{"compound": "trigonal AlGa₂InSe₄", "space_group": "P3m1", "method": "PET-MAD-S 1.6+D3(BJ) (machine-learned potential)", "lowest optical phonon at the zone centre (negative if imaginary) [cm⁻¹]": 13.07}
{"compound": "orthorhombic SnSi₂", "space_group": "Imma", "method": "SevenNet-l3i5 (machine-learned potential)", "volume [Å³/atom]": 25}
{"compound": "YNi2Si2", "space_group": "I4/mmm", "method": "r²SCAN", "density of states within about 0.2 eV of the Fermi level [states/eV per atom]": 0.575}
{"compound": "rhombohedral Ti₂ZnMnO₆", "space_group": "R3", "method": "MACE-MPA-0 (machine-learned potential)", "elastic constant C44 [GPa]": 39.52, "Poisson's ratio (Hill average)": 0.353, "longitudinal speed of sound in a polycrystal [km/s]": 7.323, "transverse speed of sound in a polycrystal [km/s]": 3.493, "elastic Debye temperature [K]": 524.9}
{"compound": "monoclinic Al₃GaSc₂N₆", "space_group": "Cm", "system": "+1% uniaxial strain along [100], other dimensions held", "method": "PBEsol", "calculated smallest direct gap [eV]": 1.623}
{"compound": "PbCdTe2", "space_group": "P4/mmm", "system": "at 1.5 GPa", "method": "BLYP", "volume [Å³/atom]": 34}
{"compound": "orthorhombic NbW₂VS₈", "space_group": "Pmm2", "system": "+1.6% biaxial strain in the (010) plane", "method": "PBE+D3(BJ)", "density of states within about 0.4 eV of the Fermi level [states/eV per atom]": 0.294, "spin polarisation near the Fermi level [%]": -18.89, "largest spin moment on one atom [μB]": 0.783, "energy relative to the unstrained cell [meV/atom]": 7.146, "mean in-plane stress, positive in tension [GPa]": 4.007}
{"compound": "orthorhombic ZrHfSc₄O₁₀", "space_group": "Amm2", "system": "-0.5% biaxial strain in the (001) plane", "method": "PBEsol", "remark": "doubtful: the differences between the cells may be largely numerical noise or rounding", "hole mass (harmonic mean over directions) [m_e]": 1.566}
{"compound": "cubic LaB₆ (lanthanum hexaboride)", "space_group": "Pm3̄m", "method": "WC", "calculated band gap [eV]": 0.0}
{"compound": "trigonal AlBaGeH", "space_group": "P3m1", "system": "-0.75% uniaxial strain along [0001]", "method": "PBEsol", "remark": "doubtful", "static dielectric constant": 21}
{"compound": "monoclinic AlGaIn₂P₂As₂", "space_group": "Pm", "system": "Pm order with 62% unlike pairs", "method": "PBE", "volume [Å³/atom]": 25}
{"compound": "YSc4N5", "space_group": "I4/m", "system": "+2% biaxial strain in the (110) plane", "method": "PBEsol", "lowest optical phonon at the zone centre (negative if imaginary) [cm⁻¹]": 130.5}
{"compound": "hexagonal close-packed yttrium", "method": "PBE", "density of states within about 0.2 eV of the Fermi level [states/eV per atom]": 1.998, "mean Fermi velocity [10⁵ m/s]": 2.671}
{"compound": "tetragonal Al₂GaPAs₂", "space_group": "I4̄m2", "method": "PBE", "lowest optical phonon at the zone centre (negative if imaginary) [cm⁻¹]": 82.78, "mean electronic relative permittivity": 10.29, "long-wavelength refractive index (mean over directions)": 3.208}
{"compound": "orthorhombic Ga (gallium)", "space_group": "Cmce", "system": "-2% uniaxial strain along [010]", "method": "PET-OMat-S (machine-learned potential)", "remark": "without LO-TO splitting", "highest zone-center phonon frequency [cm-1]": 223, "expt.": "unstrained Ga (Cmce): highest zone-centre phonon 246 cm⁻¹ (Raman scattering)"}
{"compound": "hexagonal ZnPtLa₂Ge₂", "space_group": "P6̄m2", "system": "on the lattice of La2PtCdGe2", "method": "PBEsol", "mean distance to the nearest neighbour [Å]": 2.766, "mean distance from the Zn site to its 3 nearest neighbours [Å]": 2.554}